According to MS2, BeZnS2 (P3m1, No. 156) has an electron effective mass of 0.47 mₑ.

According to LDA, InGaAl2P4 (I-42m, No. 121) has an atomic volume of 21 Å³ per atom.

At the GGA-PBEsol level, rhombohedral potassium niobate (-0.5% uniaxial strain along [0001]) (remark: without LO-TO splitting) shows an ω_max(Γ) of 562 cm⁻¹. When unstrained KNbO3 (R3m) is measured, the highest zone-centre phonon is 600 cm⁻¹ (A1(TO) frequency).

At the GGA-PBEsol level, CsVBr3 (P6_3/mmc, No. 194) shows a calculated electronic band gap of 0.2 eV.